Calculated properties

DFT-r2SCAN predicts that cubic caesium lead bromide (Pm-3m) (under uniaxial strain of -4.5% in the [001] direction) has an electron band mass of 0.22 mₑ. DFT (LDA) predicts that n-decane (C10H22) (remark: doubtful: it includes the strain energy of another functional's geometry) has a formation enthalpy of -0.2 eV per atom. DFT-PBEsol gives MoMn3Pd12 (P4/mmm) a formation enthalpy of -0.2 eV per atom. rev-vdW-DF2 gives Al6Se5S (P3m1) (+3% biaxial strain parallel to (0001), zero out-of-plane strain) a computed lowest direct bandgap of 1.383 eV. PBEsol+U gives HoFe3Zn2 (P6/mmm) a magnetic moment of 1.5 μB/atom. DFT-r2SCAN predicts that CdScSbS (R3m) has an electron band mass of 0.24 mₑ. SevenNet-l3i5 (machine-learned potential) gives TlYbF3 (Pm-3m) (remark: without LO-TO splitting) a highest optical phonon frequency at Γ of 367 cm-1. DFT-HSE06 gives CsHgN3O6 (R3) a crystallographic density Dx of 4.479 g/cm3, a mean distance to the closest neighbouring atom of 1.535 Å, a lattice parameter along the a axis of 7.923 Å, a lattice parameter c of 9.648 Å and an average of the 6 shortest interatomic distances from the Cs site of 3.246 Å. As measured, it has a = 7.83 Å (powder X-ray diffraction). DFT-PBEsol predicts that Mo2Co5Ni (Amm2) has a computed electronic band gap of 0.0 eV. DFT-HSE06 gives ordered Ba0.25Ca0.75O3 (C2) a computed lowest direct bandgap of 4.572 eV and a median ħω of optical transitions of 12.28 eV. r2SCAN+D3(BJ) gives C2As2F12N2Te4 (P21/c) (under an applied pressure of 1 GPa) a computed lowest direct bandgap of 1.652 eV. MACE-MPA-0 (machine-learned potential) predicts that Mn4PdFe (Amm2) (remark: without LO-TO splitting) has a highest optical phonon frequency at Γ of 217 cm-1. PET-OMat-S (machine-learned potential) gives V5W3Pd4 (Imm2) (remark: without LO-TO splitting) a highest optical phonon frequency at Γ of 281 cm-1. PBEsol+DMFT predicts that K2Li2CuPdS4 (Cm) has a largest long-lived d-shell local moment in the paramagnetic state of 0.066 μ_B, a maximum instantaneous local moment of a d shell of 0.787 μ_B and a quasiparticle mass enhancement 1/Z of 1.044. MS2 predicts that BiGaWO6 (P312) has an electron band mass of 0.68 mₑ. DFT-PBEsol gives V2IrNi2Si4 (P3m1) a lattice parameter along the a axis of 3.827 Å, a lattice parameter c of 9.986 Å, a crystallographic density Dx of 6.869 g/cm3, a mean distance to the closest neighbouring atom of 2.361 Å, a minimum distance from Ni to its nearest neighbors of 2.328 Å and a first-shell Ni bond distance (max.) of 2.420 Å.